We ran RPBE//rev-vdW-DF2 on the (110) surface of dinickel silicide (Ni2Si) (Pnma) (outer planes as cut: Si/Ni/Ni/Ni at depths of 0.0/0.1/0.5/0.8 Å, axes: 5.0 × 3.7 × 7.0 Å) (remark: not checked against measurements) and found that its work function is 4.70 eV. Experimentally, Ni2Si (Pnma) has a work function of 4.94 eV.
When Ru(0001) with a quarter monolayer of N is calculated with RPBE (remark: the added element's arrangement is assumed), the work function is 5.14 eV.
We ran optB88-vdW//rev-vdW-DF2 on the (101) surface of HfSi (Pnma) (outer planes as cut: Hf/HfSi/Si/Si at depths of 0.0/1.1/1.5/2.3 Å, axes: 6.9 × 3.8 × 5.2 Å) (remark: not checked against measurements) and found that its work function is 3.55 eV.
When the (102) surface of tungsten silicide (WSi2) (I4/mmm) (outer planes as cut: Si/W/Si/Si at depths of 0.0/0.4/0.8/1.2 Å, axes: 3.2 × 3.2 × 7.9 Å) is calculated with r2SCAN+rVV10//rev-vdW-DF2 (remark: not checked against measurements), the work function is 4.78 eV. Measurements on WSi2 (I4/mmm) find a work function of 4.62 eV.
When the (0001) surface of pentatitanium trisilicide (Ti5Si3) (P63/mcm) (outer planes as cut: Ti3Si3/Ti2/Ti3Si3/Ti2 at depths of 0.0/1.3/2.6/3.8 Å) is calculated with RPBE//rev-vdW-DF2 (remark: not checked against measurements), the work function is 4.22 eV. In experiments on Ti5Si3 (P63/mcm), the work function is 3.71 eV.
When the (111) surface of nickel monoaluminide (NiAl) (Pm-3m) (outer planes as cut: Ni/Al/Ni/Al at depths of 0.0/0.8/1.7/2.5 Å) is calculated with rev-vdW-DF2 (remark: not checked against measurements), the work function is 4.62 eV. Experiment gives NiAl (CsCl structure (B2), Pm-3m) a work function of 4.81 eV ((110) face, photoemission low-energy cutoff).
We ran LDA on rescaled PBEsol geometries on the (6 -1 1) free surface of ruthenium monoaluminide (RuAl) (Pm-3m) (unreconstructed, vicinal to Al-ended (100), lowest-energy edge termination in PBEsol at midway chemical potentials, whose least coordinated atom is Al with 6 neighbours, stoichiometric) (remark: not checked against measurements) and found that its work function is 3.84 eV.
When the (001) surface of TiSi (Pnma) (outer planes as cut: Si/Ti/Ti/Si at depths of 0.0/0.1/1.4/1.5 Å, axes: 6.5 × 3.6 × 5.0 Å) is calculated with rev-vdW-DF2 (remark: not checked against measurements), the work function is 4.26 eV.
We ran RPBE on Mo(110) with Bi in a quarter of its top layer (remark: the added element's arrangement is assumed) and found that its work function is 3.94 eV.
We ran r2SCAN+rVV10//rev-vdW-DF2 on the (201) surface of platinum monosilicide (PtSi) (Pnma) (outer planes as cut: Si/Si/Pt/PtSi at depths of 0.0/0.3/0.6/0.9 Å, axes: 5.7 × 3.6 × 6.0 Å) (remark: not checked against measurements) and found that its work function is 4.97 eV. Experimentally, PtSi (Pnma) has a work function of 5.4 eV (300 K).
We ran PBEsol on the (221) surface of cobalt disilicide (CoSi2) (fluorite structure, unreconstructed, vicinal to (111), terraces terminated by a complete Si-Co-Si trilayer, second most stable edge termination in PBEsol at mid-range chemical potentials, lowest-coordinated atom 4-fold Si, Si excess of 1 per period relative to bulk plus terraces) (remark: not checked against measurements) and found that its work function is 5.15 eV.
We ran r2SCAN+rVV10//rev-vdW-DF2 on the (213) surface of tantalum trialuminide (Al3Ta) (I4/mmm) (outer planes as cut: Al/Al/Al/Ta at depths of 0.0/0.4/0.7/1.1 Å, axes: 3.8 × 3.8 × 8.6 Å) (remark: not checked against measurements) and found that its work function is 4.40 eV. Experiment gives Al3Ta (phase not stated) a work function of 3 eV (1500 K, approximate).
We ran RPBE//rev-vdW-DF2 on the (211) surface of copper dialuminide (CuAl2) (I4/mcm) (outer planes as cut: Al/Cu/Cu/Al at depths of 0.0/0.2/1.4/1.6 Å, axes: 6.0 × 6.0 × 4.9 Å) (remark: not checked against measurements; the surface reconstructs far from this termination) and found that its work function is 4.33 eV.
We ran r2SCAN on r2SCAN+rVV10 geometries on bare Ta(110) and found that its work function is 4.89 eV.
When (0001) cleavage through a layer of substitutional Ti on Co sites in cobalt metal (Co) (P63/mmc) (4.78 Ti atoms/nm² (1 per 4 primitive surface cells), charge-neutral supercell, cleaved between atomic layers 1.98 Å apart, Ti on the relaxed cleavage surface) is calculated with PBEsol, the work function (of the face with Ti) is 4.70 eV.
When the (001) surface of RhSi (Pnma) (outer planes as cut: Si/Si/Rh/Rh at depths of 0.0/0.7/1.7/2.3 Å, axes: 5.6 × 3.1 × 6.4 Å) is calculated with RPBE//rev-vdW-DF2 (remark: not checked against measurements), the work function is 4.63 eV.